Simulation summary

chalcopyrite MgSiP2 (space group I-42d), -2% uniaxial strain along [110] | SevenNet-0 (machine-learned potential) | mean atomic volume: 21.1 Å³ per atom [lab value: unstrained MgSiP2 (I-42d): volume = 20.65 Å³/atom (diffraction)]
Mo3S3Se2Te (space group Cm), -0.75% biaxial strain in the (001) plane | MACE-MPA-0+D3(BJ) (machine-learned potential) | mean atomic volume: 19.6 Å³ per atom
Na3VS2Se2 (space group No. 35) | PBEsol | mean atomic volume: 41.1 Å³ per atom
Sc2Au2CuZnAl2 (space group No. 115) | HSE12 | mean atomic volume: 16.6 Å³ per atom
Cu2GaBS4 (space group No. 82), uniaxially strained by +3% along [100] | r2SCAN | mean atomic volume: 16.4 Å³ per atom
Ir4In4AlB (space group No. 12) | vdW-DF-cx | mean atomic volume: 16.9 Å³ per atom
In4AsSb3 (space group No. 25), +2% (001) biaxial strain | HSE06 | mean atomic volume: 34.0 Å³ per atom
MgTi2Sn (space group No. 123) | WC | mean atomic volume: 18.4 Å³ per atom